DFT results

According to DFT-PBEsol, rhombohedral W5Al2C3 (space group R-3m) has an atomic volume of 12.6 Å^3/atom.
According to PET-MAD-S 1.6 (machine-learned potential), monoclinic TlNaCdS2 (space group P2/c) has an atomic volume of 30.7 Å^3/atom.
At the DFT-PBEsol level, monoclinic Ga3Te2Se2 (space group C2/m) shows an atomic volume of 23.3 Å^3/atom.
According to DFT (r2SCAN), monoclinic MgCd3ZnS3Se2 (space group Cm) (ordered Cm structure with 42% unlike-atom pairs) has an atomic volume of 24.8 Å^3/atom.
At the r2SCAN+rVV10 level, monoclinic HfZr2SnTe8 (space group P2/m) shows an atomic volume of 31.7 Å^3/atom.
At the CHGNet 0.3.0 (machine-learned potential) level, tetragonal Co6AlGa (space group P4/mmm) (biaxially strained by -0.75% in the (110) plane) (remark: doubtful: it relaxed to a cell whose proportions differ from the given one's by over 8%) shows an atomic volume of 11.3 Å^3/atom.
At the MACE-MPA-0 (machine-learned potential) level, ScCsMo2O8 (space group P-3m1) shows an atomic volume of 21.5 Å^3/atom.
According to DFT (r2SCAN), tetragonal K5AgO2Te (space group P4/mmm) has an atomic volume of 29.9 Å^3/atom.
At the PET-OMat-S (machine-learned potential) level, monoclinic SrLaZn2Si2 (space group C2/m) shows an atomic volume of 23.3 Å^3/atom.
In experiments on MnTe (P63/mmc), the volume is 25.70 Å³/atom (300 K, diffraction). According to DFT-PBEsol, tetragonal manganese monotelluride (space group I-4m2) has an atomic volume of 28.9 Å^3/atom.
At the r2SCAN+SOC level, tetragonal La3RhS2 (space group I4/mmm) shows an atomic volume of 26.1 Å^3/atom.
As measured, Cu2SrGeS4 (P32) has a volume of 20.81 Å³/atom (diffraction). According to SOGGA11, tetragonal Cu2SrGeS4 (space group I-42m) has an atomic volume of 20.3 Å^3/atom.